PBE+D3(BJ) run on YLuCl6 (No. 5), nanosheet, N = 3 layers finished: ionisation energy = 8.2 eV
PBE run on (001) B11 TiCu surface, 5.9 Å thick layer finished: work function Φ = 4.1 eV
r²SCAN+rVV10 run on MgPbO2 (No. 99), nanosheet, N = 2 layers (remark: doubtful: the cell may not be fully relaxed) finished: ionisation energy = 4.2 eV
LDA run on Mn2CoNi (P4/mmm), (110) surface, 8.1 Å film finished: net spin moment = 2.0 μB per atom
PBE run on (001) orthorhombic platinum monosilicide surface (No. 62), 9.0 Å thick layer finished: average nearest-neighbor distance = 2.414 angstrom, slab thickness d between the centres of the outermost atoms = 8.046 angstrom, separation of the closest pair of atoms = 2.381 angstrom
PBEsol run on (100) Ru2NiSi6 surface (No. 71), 3.9 Å thick layer finished: near-Fermi-level density of states (DOS, window half-width ≈ 0.2 eV) = 0.357 states/eV per atom
PET-MAD-S 1.6 (machine-learned potential) run on Sn3SiGe4 (P-43m) finished: enthalpy of formation = 0.0 eV per atom
AM05 run on zirconium (No. 63), at a (10-10) biaxial strain of -1.5% finished: near-Fermi-level density of states (DOS, window half-width ≈ 0.4 eV) = 1.076 states/eV per atom
PBEsol run on Sc3AlInN5 (No. 8) (remark: doubtful: it includes the strain energy of another functional's geometry) finished: energy relative to the composition-weighted average of Sc3In2N5 and Sc3Al2N5 in their C2/m forms = 19.18 meV/atom
PBEsol run on (101) Zr2Ir surface (No. 140), 6.4 Å thick layer finished: work function Φ = 3.9 eV
rev-vdW-DF2 run on (110) chalcopyrite CGSe surface, 6.0 Å thick layer finished: calculated minimum direct band gap = 1.086 eV; vs measured: bulk CuGaSe2 (I-42d): band gap 1.7 eV (experimental value quoted from Samanta)
PBE run on GeSiCSn (No. 156), B-for-C substitution (B_C), B doping level: 11.1% finished: near-Fermi-level density of states (DOS, window half-width ≈ 0.4 eV) = 0.094 states/eV per atom
PBEsol run on (001) monoclinic gallia surface, 22.6 Å thick layer finished: ionisation energy = 6.8 eV
PBE+D3(BJ) run on strontium monosulfide, (001) thin film, around 9 Å in thickness finished: calculated bandgap energy = 2.5 eV
SevenNet-0 (machine-learned potential) run on In2BiGaO6 (No. 146) finished: incompressibility = 129 GPa
PBE run on rock-salt ZrN (Fm-3m), (110) surface, 8.1 Å film finished: average nearest-neighbor distance = 2.193 angstrom, slab thickness d between the centres of the outermost atoms = 6.318 angstrom, separation of the closest pair of atoms = 2.166 angstrom
PBE run on Si6C5Ge (No. 1), B-for-C substitution (B_C) (site 3 of 5), substitution level 1/10 finished: near-Fermi-level density of states (DOS, window half-width ≈ 0.4 eV) = 0.044 states/eV per atom
rev-vdW-DF2 run on ordered MoS1.5Te0.5 (No. 8), nanosheet, N = 2 layers (remark: doubtful) finished: ionisation energy = 5.9 eV
PBE run on Hf2GeSi3N8 (No. 6) (remark: doubtful) finished: orientationally averaged effective hole mass (harmonic average) = 1.447 mₑ
PBE0@PBE run on vacancy-ordered double perovskite rubidium hexachlorostannate(IV), (111) slab, 17.5 Å thick layer finished: CBM depth below vacuum = 3.5 eV
PBEsol run on In2Ga2PSb3 (No. 8) finished: energy relative to the composition-weighted average of In4PSb3 and Ga4PSb3 in their Cm forms = 21.96 meV/atom
optB86b-vdW run on Mn3Fe4 (R-3m) finished: calculated bandgap energy = 0.0 eV
PBEsol run on (001) B1 zinc monoxide surface, 10.7 Å thick layer finished: surface formation energy = 0.8 J/m^2
AM05 run on NaLiClBr (No. 160), neutral Br vacancy defect (v_Br), calculated in a cell of 28 atoms finished: calculated widest DOS gap near the Fermi level EF = 3.490 eV, calculated energy separation between the highest filled and lowest empty states = 0.469 eV